Computed values

crystal & space group & measured & functional & remark & calculated bandgap energy [eV] \\
\hline
CaFe2O4-type Gd2BaO4 & - & - & hybrid DFT (HSE06) & - & 4.7 \\
Hf6InN & R-3 & - & hybrid DFT (HSE06) & - & 0.0 \\
Cu2WMoO8 & P-1 & - & hybrid DFT (HSE06) & - & 3.4 \\
Ba8BiV15O40(SeO3)8 & Pm & - & hybrid DFT (HSE06) & - & 2.9 \\
ScTlSiSeS3 & P21, #4 & - & hybrid DFT (HSE06) & - & 2.9 \\
Ca3Au2O4 & C2/m & - & hybrid DFT (HSE06) & - & 3.5 \\
KSi25P5 & Imm2 & - & hybrid DFT (HSE06) & - & 0.6 \\
InLiO2 & R-3m, #166 & InLiO2 (I41/amd): optical gap 4.0 eV (from a Tauc plot, at an unstated temperature, by diffuse reflectance, on a powder) & DD-r2SCANH with spin-orbit coupling & - & 5.3 \\
SrBaTeS & R3m, #160 & - & HSE06+D3 & - & 2.2 \\
HfNF & Pmmn, #59 & - & hybrid DFT (HSE06) & - & 3.5 \\
Tb2Te2S & R-3m & - & HSE06+D3 & 4f levels left out & 0.7 \\
La2RbPS2 & P-3m1, #164 & - & hybrid DFT (HSE06) & - & 1.7 \\